First-principles data

| crystal | symmetry | case | method | remark | result | observed |
|---|---|---|---|---|---|---|
| BaAl4 | I4/mmm | - | vdW-DF-cx | - | density of electronic states g(E) within roughly 0.4 eV on either side of the Fermi level 0.282 states/eV per atom | - |
| WN | - | thin film exposing the (10-10) face, approx. thickness 8 Å, Ta instead of the outermost W | HSEsol | - | calculated energy gap 0.00 eV | - |
| AgCuIn2Se4 | I-4 | - | DFT (PBE) | - | a-axis lattice constant 6.009 angstrom; cell length c 12.03 angstrom | - |
| β-InSe | - | neutral Se vacancy (V_Se), 32-atom host supercell | r2SCAN+D3(BJ) | - | calculated occupied-unoccupied gap 0.562 eV | - |
| Ta2WMo2C5 | P3m1 | substitutional Bi on the W site (Bi_W), 1 out of 4 | vdW-DF-cx | - | density of electronic states g(E) within roughly 0.4 eV on either side of the Fermi level 0.400 states/eV per atom | - |
| SrCa3Pb12 | Im-3m | neutral interstitial N (N_i), pure-element reservoirs, 32-atom supercell | DFT (PBE) | doubtful | energy of formation 3.26 eV | - |
| CoGa2O4 | Fd-3m | neutral Li interstitial, 28-atom cell, from the pure elements | DFT (r2SCAN) | doubtful: it includes the strain energy of another functional's geometry | energy of formation 0.57 eV | - |
| SnGe2Si | I212121 | - | GFN1-xTB (tight binding) | - | volume 25.4 Å3/atom | - |
| ottemannite Sn2S3 | - | (010) surface plane, 3.8 Å slab | DFT (PBEsol) | - | E_vac − E_VBM 5.92 eV | Sn2S3 (Pnma): ionisation energy 4.66 eV (single crystal, XPS valence band edge and secondary electron cutoff) |
| rhombohedral Bi | R-3m | (0001) surface plane, 11.5 Å slab | DFT (PBE) | doubtful: it includes the strain energy of another functional's geometry | surface energy σ 0.13 J/m^2 | Bi (phase not stated): mean surface energy 0.55 J/m² (523 K, approximate value) |
| MgZn4CdO6 | P3m1 | - | AM05 | doubtful: it includes the strain energy of another functional's geometry | ΔH_mix relative to MgZn5O6 (P3m1) and MgCd5O6 (P3m1) 22.75 meV atom⁻¹ | - |
| beta-CuAlO2 | - | (100) surface plane, 10.4 Å slab | PBEsol+U | - | E_vac − E_VBM 5.67 eV | - |
| Ge2SSe | P21/m | - | rev-vdW-DF2 | - | reciprocal of the direction-averaged inverse hole effective mass 0.470 m₀ | - |
| GeSiN2O | Cm | neutral O vacancy (next to 2 Ge), 30-atom cell, from the pure elements | DFT (PBE) | - | energy of formation 2.99 eV | - |
| tetragonal Mn2As | - | substitutional Ge on the As site (Ge_As), 1 out of 8 | DFT (r2SCAN) | - | density of electronic states g(E) within roughly 0.4 eV on either side of the Fermi level 0.581 states/eV per atom; spin polarization near the Fermi level -10.18 %; net spin magnetic moment per cell 58.41 μ_B; maximum local spin moment 3.958 μ_B | - |
| LiGaS2 | Pmn21 | (100) surface, 9.5 Å film | HSE06@PBE | - | calculated energy gap 3.51 eV | bulk LiGaS2 (Pna21): band gap 3.93 eV (300 K, optical absorption) |
| Au6InSn | P4/mmm | - | DFT (PBEsol) | - | calculated density 16.14 g cm⁻³; nearest-neighbor distance averaged over all atoms 2.939 angstrom; mean interatomic distance between gold and its 12 nearest neighbouring atoms 2.953 angstrom | - |
| Na2Se | - | (110) film, about 10 Å thick | DFT (PBEsol) | - | calculated energy gap 2.00 eV | - |
| BaSrTiSnO6 | Pmmm | - | SevenNet-0+D3(BJ) (machine-learned potential) | - | incompressibility 156 GPa | - |
| CoPtNi | P3m1 | (11-20) surface, 6.6 Å film | DFT (r2SCAN) | - | density of electronic states g(E) within roughly 0.2 eV on either side of the Fermi level 0.788 states/eV per atom; spin polarization near the Fermi level -53.62 %; maximum local spin moment 2.183 μ_B | - |
| MoSi2-type TaNi2 | - | (001) surface plane, 11.7 Å slab | DFT (PBEsol) | - | density of electronic states g(E) within roughly 0.2 eV on either side of the Fermi level 0.621 states/eV per atom | - |
| ZnTe | F-43m | (110) surface, 17.3 Å film | BLYP+U | - | EA 3.23 eV | ZnTe (cubic, F-43m): electron affinity 3.53 eV (298 K) |
| Ag5In3 | P-3m1 | - | PET-OMat-S (machine-learned potential) | without LO-TO splitting | highest-frequency Γ mode without LO–TO splitting 153 cm-1 | - |
| VTaSe4 | Cmmm | (100) surface plane, 8.7 Å slab | DFT (PBE) | - | work function 5.22 eV | - |
| simple cubic Ge | - | substitutional Sn atom (Sn_Ge), 1 out of 32 | GFN1-xTB (tight binding) | - | density of electronic states g(E) within roughly 0.4 eV on either side of the Fermi level 0.488 states/eV per atom | - |
| AlGa2BP4 | P-42m | - | DFT (PBE) | - | incompressibility 92 GPa | - |
| LaYAl2O6 | R32 | - | LAK | doubtful: the cell and its end members may not have kept one structure | ΔH_mix relative to YAlO3 (R-3c) and LaAlO3 (R-3c) 19.67 meV atom⁻¹ | - |
| InAlN2 | R3m | (11-20) surface plane, 6.7 Å slab | HSE06@PBE | - | calculated energy gap 1.90 eV | Al0.5In0.5N (alloy, wurtzite, P63mc): optical gap 2.56 eV (film, sputtered on sapphire, degenerate n-type 10^20-10^21 cm-3, Burstein-Moss shifted) |
| Sc2YAlSi4O14 | C2 | - | SevenNet-l3i5+D3(BJ) (machine-learned potential) | - | volume 11.5 Å3/atom | - |
| Sc2InN3 | Immm | (001) surface plane, 19.2 Å slab | DFT (PBE) | doubtful: it includes the strain energy of another functional's geometry | surface energy σ 2.53 J/m^2 | - |
| zincblende BeTe | - | - | DFT (PBEsol) | - | volume 22.1 Å3/atom | - |
| ZnAlGaSe4 | I-4 | substitutional Ge on the Ga site (Ge_Ga), 1 out of 5 | DFT-LDA | doubtful: it includes the strain energy of another functional's geometry | substitutional energy 1.80 eV | - |